DFT results

compound & space group & case & functional & remark & result & measured \\
\hline
Sc$_{2}$SiS & R-3m & - & TPSS & doubtful: it includes the strain energy of another functional's geometry & formation energy -1.3 eV per atom & - \\
ScZr$_{3}$Al$_{2}$ & P-4m2 & - & MS0 & - & average DOS within approximately ±0.2 eV of the Fermi level 0.712 states/eV per atom & - \\
Au$_{2}$ZnSiTe$_{4}$ & I-42m & - & DFT-PBEsol & - & formation energy -0.1 eV per atom & - \\
Rb$_{2}$ZrClI$_{3}$Br$_{2}$ & Cm & - & DFT-HSE06 & doubtful: the cell and its end members may not have kept one structure & Rb$_{2}$ZrClBr$_{5}$–Rb$_{2}$ZrClI$_{5}$ mixing energy (I4mm endmembers as reference) -6.773 meV/atom & - \\
KB$_{3}$S$_{5}$ & P1 & uniaxial strain ε = -2.4% along [010] & DFT-HSE06 & - & length of lattice vector a 5.471 angstrom; unit-cell edge length b 5.913 angstrom; D$_{calc}$ 2.031 g/cm^3; nearest-neighbor distance averaged over all atoms 1.973 angstrom; shortest B–neighbor distance in the first coordination shell 1.762 angstrom; longest B–neighbour distance in the first coordination sphere 1.952 angstrom & - \\
KNa$_{3}$TiS$_{4}$ & P-43m & - & rSCAN & - & calculated E$_{g}$ (direct) 3.146 eV & - \\
A15 Nb$_{3}$Au & - & - & DFT-r2SCAN & - & average DOS within approximately ±0.2 eV of the Fermi level 1.406 states/eV per atom & - \\
Ni$_{2}$AuAl & P4/mmm & - & SevenNet-0 (machine-learned potential) & - & formation energy -0.4 eV per atom & - \\
magnesium peroxide & Cmcm & - & DFT-PBEsol & without LO-TO splitting & highest optical phonon frequency at Γ 893 1/cm & - \\
AgCu$_{2}$Al$_{3}$ & P-3m1 & - & DFT-PBEsol & - & softest optical mode frequency at q = 0 (negative if unstable) 73.06 1/cm & - \\
CdF2 & Pnma & - & PBEsol+D3(BJ) & - & average volume per atom 12 Å³ per atom & CdF2 (Fm-3m): volume = 13.03 Å³/atom (diffraction) \\
Fe2Pd & Cmmm & - & DFT-r2SCAN & doubtful: it relaxed to a cell whose proportions differ from the given one's by over 8% & incompressibility 172 GPa & - \\
CuGa$_{2}$PSe$_{2}$ & I-4m2 & - & DFT-PBEsol & - & formation energy -0.4 eV per atom & - \\
ordered CdSe$_{0.5}$Te$_{0.5}$ & P3m1 & - & DFT-HSE06 & - & calculated E$_{g}$ (direct) 0.992 eV & - \\
HfCuSn & P6$_{3}$mc & - & MACE-MPA-0 (machine-learned potential) & without LO-TO splitting & highest optical phonon frequency at Γ 207 1/cm & - \\
In$_{2}$HfO$_{5}$ & Cmcm & - & DFT-PBEsol & without LO-TO splitting & highest optical phonon frequency at Γ 741 1/cm & - \\
TaGaF$_{6}$ & Fm-3m & - & WC & - & average volume per atom 22 Å³ per atom & - \\
wurtzite InN & P63mc & - & mBJ & - & calculated bandgap energy 0.8 eV & band gap = 0.7 eV (wurtzite, 298 K, approximate) \\
Ag$_{2}$ZnHfTe$_{4}$ & I-42m & - & DFT-r2SCAN & - & D$_{calc}$ 6.282 g/cm^3; nearest-neighbor distance averaged over all atoms 2.714 angstrom; length of lattice vector a 6.323 angstrom; cell length c 12.82 angstrom; average distance from the Hf site to its 4 nearest neighbors 2.747 angstrom & - \\
Si$_{3}$Se$_{4}$ & Pbam & uniaxial [010] strain of +1.6%, laterally clamped & DFT-PBEsol & doubtful: a control may not isolate what it is meant to, or may not be quite as described & softest optical mode frequency at q = 0 (negative if unstable) 43.48 1/cm & - \\
ordered ScSe$_{0.5}$S$_{0.5}$ & R-3m & - & DFT-HSE06 & - & average volume per atom 19 Å³ per atom & - \\
Na$_{2}$YAgIBr$_{5}$ & P1 & - & DFT-PBEsol & - & electron effective mass 0.40 m_e & - \\
LaNi$_{2}$Ge$_{2}$ & I4/mmm & - & DFT-HSE06 & without LO-TO splitting & highest optical phonon frequency at Γ 234 1/cm & - \\
TaNbWMo & I4/mmm & -1.5% biaxial strain parallel to (001), zero out-of-plane strain & MACE-MPA-0 (machine-learned potential) & without LO-TO splitting & highest optical phonon frequency at Γ 243 1/cm & - \\
Zr$_{2}$Rh$_{2}$AsP & P-4m2 & - & DFT-r2SCAN & - & calculated E$_{g}$ (direct) 1.580 eV & - \\
ordered Mg$_{0.25}$Cd$_{0.75}$Te & P-4m2 & cell parameters taken from MgZn$_{3}$Te$_{4}$ & DFT-PBEsol & without LO-TO splitting & highest optical phonon frequency at Γ 318 1/cm & - \\
Ta$_{2}$Se & P4/nmm & +2% isotropic strain within the (001) plane & DFT (LDA) & - & average volume per atom 18 Å³ per atom & unstrained Ta2Se (P4/nmm): volume = 18.67 Å³/atom (diffraction) \\
Cu$_{3}$Sn & P6$_{3}$/mmc & -1% isotropic strain within the (0001) plane & DFT (LDA) & - & average volume per atom 13 Å³ per atom & unstrained Cu3Sn (Cmcm): volume = 14.29 Å³/atom (293 K, diffraction) \\
Li$_{2}$SrS$_{2}$ & P-3m1 & - & DFT-r2SCAN & - & D$_{calc}$ 2.700 g/cm^3; nearest-neighbor distance averaged over all atoms 2.550 angstrom; length of lattice vector a 4.142 angstrom; cell length c 6.855 angstrom; average distance from the S site to its 4 nearest neighbors 2.508 angstrom & - \\
Hf$_{4}$GaC$_{2}$Se & P-6m2 & - & DFT-HSE06 & doubtful: it includes the strain energy of another functional's geometry & formation energy -1.1 eV per atom & - \\
Sr$_{4}$MgAsP$_{7}$ & Cm & - & DFT-HSE06 & doubtful: it includes the strain energy of another functional's geometry & Sr$_{5}$AsP$_{7}$–Mg$_{5}$AsP$_{7}$ mixing energy (Cm endmembers as reference) 3.175 meV/atom & - \\
SrLaPTe & R3m & - & DFT-r2SCAN & - & length of lattice vector a 4.470 angstrom; cell length c 22.50 angstrom; D$_{calc}$ 4.927 g/cm^3; nearest-neighbor distance averaged over all atoms 3.106 angstrom; average distance d$_{avg}$ from Te to the 6 nearest atoms 3.328 angstrom & - \\